{"formula": "TaW3", "sg": "Immm", "xc": "DFT (r2SCAN)", "average volume per atom [Å³ per atom]": 16.3}
{"formula": "actinium indium oxide (Ac3InO6)", "sg": "Cmc21", "xc": "DFT (r2SCAN)", "average volume per atom [Å³ per atom]": 18.1}
{"formula": "Li2MnNpS4", "sg": "P2/m", "xc": "DFT (r2SCAN)", "average volume per atom [Å³ per atom]": 19.1}
{"formula": "MnTa2Te4", "sg": "C2/m", "xc": "DFT (r2SCAN)", "average volume per atom [Å³ per atom]": 24.9}
{"formula": "ZrVMn4", "sg": "R3m", "xc": "DFT (r2SCAN)", "average volume per atom [Å³ per atom]": 15.3}
{"formula": "intermetallic ScNiRhSn", "sg": "F-43m", "xc": "DFT (r2SCAN)", "average volume per atom [Å³ per atom]": 15.8}
{"formula": "barium zinc tin sulfide (BaZnSnS4)", "sg": "Fdd2", "xc": "r2SCAN+rVV10", "average volume per atom [Å³ per atom]": 26.5, "experiment": "volume 26.78 Å³/atom (diffraction)"}
{"formula": "Sc4GaC2Sb", "sg": "P-6m2", "xc": "DFT (r2SCAN)", "average volume per atom [Å³ per atom]": 17.6}